DFT results

In experiments on VIr (Cmmm), the volume is 13.67 Å³/atom (diffraction). With HSE06+D3, we obtain for α-VIr a volume of 12.9 Å³/atom.
Calculations on orthorhombic silver niobate (AgNbO3) (space group Pbcm) with r2SCAN yield a cohesive energy of 5.63 eV per atom.
With PBE, we obtain for Pr2Te4O11 (space group C2/c) a lattice constant a of 12.847 Å, a lattice constant b of 5.333 Å, a lattice constant c of 16.762 Å and a cell angle β of 104.31 degrees.
Experiment gives In2O3 (Ia-3) a formation enthalpy of -930.9 kJ/mol (298 K). With r2SCAN+rVV10, we obtain for bixbyite indium oxide an energy of formation of -1.91 eV/atom.